rev-vdW-DF2 run on Pb3 S2 Se1 in C2/c finished: V/N = 28.2 Å³ per atom
rVV10 run on niobium molybdenum sulfide (Nb3MoS8) in R3m, under biaxial strain of -3% in the (0001) plane finished: lowest zone-center optical phonon frequency (negative if imaginary) = 78.80 cm⁻¹
r²SCAN run on Cl1 H4 K5 in Immm, in the Rb5H4Cl lattice finished: computed Eg^dir = 3.970 eV
GW (G0W0@PBEsol) run on pyrophyllite dehydroxylate (Al2Si4O11), under biaxial strain of +0.75% in the (001) plane finished: computed VBM–CBM gap = 7.18 eV
LDA run on sodium beryllium arsenide (NaBeAs) in P63/mmc finished: computed VBM–CBM gap = 1.21 eV
r²SCAN run on copper sulfide (CuS) in P63mc, under biaxial strain of -1.2% in the (0001) plane (remark: without LO-TO splitting) finished: highest-frequency Γ mode without LO–TO splitting = 331 cm⁻¹ [expt.: CuS (hexagonal, P63/mmc): highest zone-centre phonon = 474 cm⁻¹ (film, Raman spectroscopy)]
r2SCAN+SOC run on Fe-Al compound FeAl in Imma finished: total magnetic moment per atom = 1.09 μB per atom
r²SCAN run on Ca-Cd-Al compound Ca2CdAl7 in P4mm finished: electron-phonon resistivity at 300 K = 22.1 μΩ·cm